Crystal, Space group, System, measured, Functional, Result
CrFeP4, P2/m, -, -, r2SCAN, highest magnetic moment on any atom 2.01 μ_B; spontaneous magnetization 0.00 T; FM stabilisation energy against the most favourable competing order -103.1 meV per magnetic atom
Li3NbO4, Pmn21, -, "Li3NbO4 (C2/m): volume 9.48 Å³/atom (300 K, diffraction)", r2SCAN+rVV10, V/N 11.0 Å³ per atom
Rh3TlSn2, P6/mmm, -, -, r2SCAN, computed electronic band gap 0.00 eV
SrCaGa6, Pmm2, -, -, r2SCAN+rVV10, V/N 21.4 Å³ per atom
Sc3Cd3CN, P3m1, -, -, r2SCAN+rVV10, V/N 17.1 Å³ per atom
BaGa2Te4, Cccm, -, -, HSE06, computed E_g (direct) 1.34 eV
Ag7O8, Fm-3m, -, -, "r2SCAN, from the Fermi surface", directionally averaged Drude plasma energy 2.39 eV
TiTc2Sb, Fm-3m, -, -, r2SCAN, V/N 15.6 Å³ per atom
YO(NO3), Pmmn, -, -, r2SCAN+D4, density 4.01 g/cm³; decomposition energy ΔE_d (compound minus competing phases) 72 meV/atom
Ge3Se2Br2, P21, -, -, r2SCAN with spin-orbit coupling, "r²SCAN spin-splitting energy ΔE at the VBM 8 meV; α_R (VBM, r2SCAN) 0.22 eV Å; r2SCAN share of the spin texture along one axis near the VBM 56 %; overall uniaxial spin fraction at the valence band maximum in r²SCAN 56 %; conduction-band-edge spin splitting calculated with r²SCAN 3 meV"
TlI3, R-3m, -, -, r2SCAN+rVV10, density 5.09 g/cm³; decomposition energy ΔE_d (compound minus competing phases) 112 meV/atom; E_coh 1.95 eV per atom
Sr3Cu2O4Br2, I4/mmm, -, -, "r2SCAN, for the best-conducting or the mean polarisation", photon energy at which the interband ε_2 reaches 1 for the best-conducting or the mean polarization 1.60 eV; lowest plasmon energy for the most conductive or the average polarisation 1.60 eV
Li4Rh7P6, Im-3m, -, -, "a learned potential, quasi-harmonic to first order, on a structure that the potential relaxed and DFT didn't", direction-averaged linear CTE at 300 K (MLIP) 8.2 ×10⁻⁶ K⁻¹; mean linear thermal expansion coefficient from 300 to 1000 K predicted by a machine-learning potential 9.1 ×10⁻⁶ K⁻¹; thermodynamic Grüneisen parameter at 300 K computed with a machine-learned interatomic potential 1.48; thermal pressure coefficient at 300 K from a machine-learning potential 4.00 MPa/K; linear thermal expansion coefficient along the a axis at 300 K from a machine-learning potential 8.2 ×10⁻⁶ K⁻¹; linear thermal expansivity parallel to b at T = 300 K (machine-learned force field) 8.2 ×10⁻⁶ K⁻¹
Tl2WO4, F-43m, -, -, HSE06, computed E_g (direct) 3.51 eV
SrCd2Sb2, P-3m1, -, -, r2SCAN+rVV10, density 6.11 g/cm³; decomposition energy ΔE_d (compound minus competing phases) -60 meV/atom; E_coh 2.68 eV per atom
LiBiTe2, R-3m, -, -, r2SCAN, DOS effective mass of electrons m_de 0.442 m_e; effective electron mass m_n* in the direction of lowest mass 0.19 m_e; effective electron mass m_n* in the direction of largest mass 0.58 m_e; interband spacing to the next-higher band at the electron band edge 0.47 eV; DOS effective mass m_d* for holes 2.259 m_e; hole effective mass in the lightest direction 0.569 m_e
PbB2O4, Pbcn, -, -, "r2SCAN, of the electrons alone, at long wavelengths", refractive index 1.869; refractive index anisotropy (Δn) 0.126
CaCu2Ga2, I4/mmm, "wavelength: 633, thickness: 10", -, PBEsol, "b* value 12; chroma 13; total solar absorptance of a smooth, flat surface 24 %; visible light transmission (VLT) at 10 nm film thickness 36 %; bandwidth of hyperbolic dispersion 0.00 eV; reflectance contrast between polarisations at 633 nm 9 points"
ZrTaB4, P6/mmm, -, -, r2SCAN, "spin polarization of the current (negative for minority spin) 0.0 %; minimum directional plasma frequency 7.02 eV; maximum directional plasma frequency ω_p,max 7.55 eV; ρλ 9.0 10⁻¹⁶ Ω m²; resistivity–mean free path product along the most favorable axis 8.6 10⁻¹⁶ Ω m²; ρλ along the worst axis 10.0 10⁻¹⁶ Ω m²"
Ca3AsN, P6_3/mmc, -, Ca3AsN (Pnma): volume 21.59 Å³/atom (diffraction), r2SCAN+rVV10, V/N 21.7 Å³ per atom
BaInAsO, Cmc2_1, -, -, r2SCAN, computed electronic band gap 0.96 eV
LaIn2I5, Amm2, -, -, HSE06+D3, V/N 37.2 Å³ per atom
KAuC3, P-3m1, -, -, r2SCAN+rVV10, E_f -0.07 eV per atom
SrGa2O4, Pnma, -, -, r2SCAN, highest hole effective mass in any crystal direction 6.54 m_e; VB1–VB2 splitting at the VBM 0.13 eV; minimum interband spacing to the next-higher band over near-edge electron states 1.27 eV; minimum splitting between the top two valence bands near the VBM 0.00 eV; abs(E_c↑ − E_c↓) 0.00 eV; magnitude of the exchange splitting of the valence band edge 0.00 eV
Zr2TaCN2, P-3m1, -, -, "PBEsol, at 300 K with vibrations", PBEsol volume at 300 K including vibrational effects 11.73 Å³ per atom
Th3InC, Pm-3m, "wavelength: 485, thickness: 10", -, "PBEsol, for the best-conducting or the mean polarisation", lowest plasmon energy for the most conductive or the average polarisation 8.53 eV
zircon-type ThGeO4, -, -, -, HSE06, computed electronic band gap 5.84 eV
β-ErH2, Fm-3m, -, "formation enthalpy -49 kcal/mol, or -0.708 eV/atom (298 K)", r2SCAN, E_f -0.80 eV per atom
Rb4PdBr2, I-42d, -, -, r2SCAN+rVV10, E_f -1.07 eV per atom
TeSeO4, Cmc21, -, -, G0W0 with spin-orbit coupling, computed electronic band gap 4.67 eV
Bi2Sb2Te3, R-3m, -, -, rev-vdW-DF2, V/N 33.4 Å³ per atom
K3(NO2)2I, Cm, -, -, BSE on r2SCAN, oxygen K-edge XANES linear dichroic signal 8.849 Mb; Bethe-Salpeter exciton binding energy E_b of the first O 1s absorption peak 6.4 eV